Calculated properties

| Compound | Space group | System | Functional | Remark | Result | observed |
|---|---|---|---|---|---|---|
| RuNbS₄ | P6̄m2 | - | PBEsol | doubtful: it includes the strain energy of another functional's geometry | ΔEf -0.66 eV/atom | - |
| PtTe | R3̄m | -1% biaxial strain in the (0001) plane | LDA | - | atomic volume 22.1 Å³/atom | unstrained PtTe (R-3m): volume 22.65 Å³/atom (diffraction) |
| cuprite (cuprous oxide) | - | +2% biaxial strain in the (111) plane | PET-MAD-S 1.6 (machine-learned potential) | - | atomic volume 12.8 Å³/atom | unstrained Cu2O (Pn-3m): volume 12.97 Å³/atom (diffraction) |
| SnGe₃S₄ | Pm | - | SevenNet-l3i5 (machine-learned potential) | doubtful: it includes the strain energy of another functional's geometry | ΔEf -0.30 eV/atom | - |
| ZrHfSe₄ | P4̄m2 | - | PBE | - | mass density 6.731 g cm⁻³; ⟨dNN⟩ 2.685 Å; cell parameter a 4.629 Å; lattice constant c 6.741 Å; avg. NN distance at the Se site (2 neighbors) 2.685 Å | - |
| VNbS4 | P21/c | - | r2SCAN | - | mass density 4.029 g cm⁻³; ⟨dNN⟩ 2.395 Å; cell parameter a 6.398 Å; unit-cell parameter b 6.088 Å; lattice constant c 6.402 Å; β (conventional cell) 115.9 deg | - |
| CaPd₂As₂ | I4/mmm | +3% biaxial strain in the (001) plane, other dimensions held | SevenNet-l3i5 (machine-learned potential) | - | ΔE vs. the undeformed cell 16.88 meV per atom; average in-plane stress (tensile positive) 4.351 GPa | - |
| Sr₃Co₂O₅Cl₂ | I4/mmm | +1.5% uniaxial strain along [110] | PBE+D3(BJ) | - | cell parameter a 3.876 Å; lattice constant c 23.81 Å; mass density 4.936 g cm⁻³; ⟨dNN⟩ 2.253 Å; minimum distance from Co to its nearest neighbors 1.830 Å; largest Co–ligand distance in the first coordination shell 1.952 Å | unstrained Sr3Co2O5Cl2 (I4/mmm): a = 3.891, c = 23.875 Å (diffraction) |